rock-salt ZrN (Fm$\bar{3}$m, No. 225) by rSCAN -> average volume per atom 12.0 Å3/atom [expt.: volume 11.99 Å³/atom (diffraction)]
tetragonal Na$_2$Mn$_2$AsBi (P4mm, No. 99) by DFT-PBE -> net spin moment 1.32 Bohr magnetons per atom
monoclinic TaLuO$_4$ (P2/c, No. 13), (001) biaxial strain, ε = +3% by DFT-PBE -> a-axis length 5.156 angstrom, b lattice parameter 5.928 angstrom, unit-cell parameter c 5.124 angstrom, ρ$_{calc}$ 8.913 g/cc, mean nearest-neighbour distance 1.992 angstrom, minimum first-shell distance around Lu 2.203 angstrom [expt.: TaLuO4 (M'-type fergusonite, P2/a, P2/c): a = 5.237, b = 5.424, c = 5.058 Å (ceramic, P2/a setting, powder XRD, on the paper's own axes); unstrained TaLuO4 (phase not stated): density 9.75 g/cm³]
monoclinic Sn$_3$Ge$_5$ (Pm, No. 6), pressure: 2 GPa by DFT-r2SCAN -> average volume per atom 26.4 Å3/atom
orthorhombic AlGa$_3$N$_2$Sb$_2$ (Cmm2, No. 35) by DFT-PBEsol -> N(E) within ~0.2 eV of E$_F$ 0.279 states/eV per atom
cubic GeSnO$_3$ (Pm$\bar{3}$m, No. 221), fixed GeTiO$_3$ cell by DFT-PBEsol (remark: without LO-TO splitting) -> maximum zone-center phonon frequency (no LO-TO splitting) 962 cm⁻¹
Al3InGaN5 (R3m) by SevenNet-l3i5 (machine-learned potential) -> K$_0$ 240 GPa
cubic AlCuCo (F$\bar{4}$3m, No. 216) by SevenNet-0 (machine-learned potential) -> ΔE$_f$ 0.20 eV/atom
trigonal HgCdSSe (P3m1, No. 156) by DFT-r2SCAN -> lowest optical phonon frequency at Γ (imaginary shown as negative) 25.46 cm⁻¹
MoWSe$_4$, two-dimensional crystal, +1.5% in-plane uniaxial strain perpendicular to the shortest lattice vector by GFN1-xTB (tight binding) (remark: without LO-TO splitting) -> maximum zone-center phonon frequency (no LO-TO splitting) 306 cm⁻¹
monoclinic AlIn$_2$PAs$_2$ (Cm, No. 8), pressure: 2 GPa by DFT-PBE -> a-axis length 13.78 angstrom, b lattice parameter 4.165 angstrom, unit-cell parameter c 5.894 angstrom, ρ$_{calc}$ 4.746 g/cc, mean nearest-neighbour distance 2.460 angstrom, minimum first-shell distance around Al 2.355 angstrom
Sr2RhO2S2 (Imm2), +2% biaxial strain in the (001) plane by DFT-PBE -> net spin moment 0.11 Bohr magnetons per atom
monoclinic ZnSiO$_3$ (Cm, No. 8) by DFT-PBEsol -> a-axis length 11.96 angstrom, b lattice parameter 2.805 angstrom, unit-cell parameter c 6.197 angstrom, ρ$_{calc}$ 4.731 g/cc, mean nearest-neighbour distance 1.739 angstrom, angle between the a and c axes of the conventional cell 107.3 deg [expt.: ZnSiO3 (ilmenite, R-3): density 5.253 g/cm³ (X-ray density, powder X-ray diffraction)]
GaAlNAs (R3m), -1% uniaxial strain along [0001] by DFT-r2SCAN -> N(E) within ~0.2 eV of E$_F$ 0.114 states/eV per atom
orthorhombic SiGe (Imm2, No. 44), (001) biaxial strain, ε = -1% by Tersoff (force field) (remark: without LO-TO splitting) -> maximum zone-center phonon frequency (no LO-TO splitting) 519 cm⁻¹ [expt.: Si0.5Ge0.5 (diamond-type random alloy, Fd-3m): highest zone-centre phonon 490 cm⁻¹ (film, 300 K, Raman scattering)]
hexagonal NiCoMn$_2$Ge$_2$ (P$\bar{6}$m2, No. 187), -1.5% (0001) biaxial strain, out-of-plane dimension fixed by rev-vdW-DF2 -> net spin moment 0.90 Bohr magnetons per atom
tetragonal MoWO$_6$ (P4cc, No. 103), -2.4% (001) biaxial strain, out-of-plane dimension fixed by MACE-MPA-0 (machine-learned potential) -> elastic strain energy 9.903 meV atom⁻¹, average in-plane normal stress (+ tensile, − compressive) -4.847 GPa
rhombohedral TiHfSe$_4$ (R$\bar{3}$m, No. 166) by MACE-MPA-0 (machine-learned potential) -> average volume per atom 20.8 Å3/atom
tetragonal AgRbS (P4/nmm, No. 129) by PBEsol+D3(BJ) -> electron effective mass 0.19 m_0
tetragonal Ga$_4$As$_3$Bi (P$\bar{4}$m2, No. 115) by DFT-HSE06 -> computed energy band gap 0.00 eV
orthorhombic CrWO$_4$ (Immm, No. 71) by DFT (LDA) -> maximum atom-resolved spin moment 2.512 Bohr magnetons
NbMoN2 (Pmm2), on the lattice of WMoN2 by DFT (LDA) -> N(E) within ~0.2 eV of E$_F$ 0.382 states/eV per atom
cubic Ga$_4$ZnCdO$_8$ (F$\bar{4}$3m, No. 216), uniaxial strain ε = -2.4% along [110] by HSE06@PBE -> computed lowest direct bandgap 3.546 eV
trigonal ZnCdSSe (P3m1, No. 156), +3% (11$\bar{2}$0) biaxial strain, out-of-plane dimension fixed by DFT-r2SCAN -> direction-averaged hole mass m$_h$ (harmonic mean) 0.382 m_0, average in-plane normal stress (+ tensile, − compressive) 3.877 GPa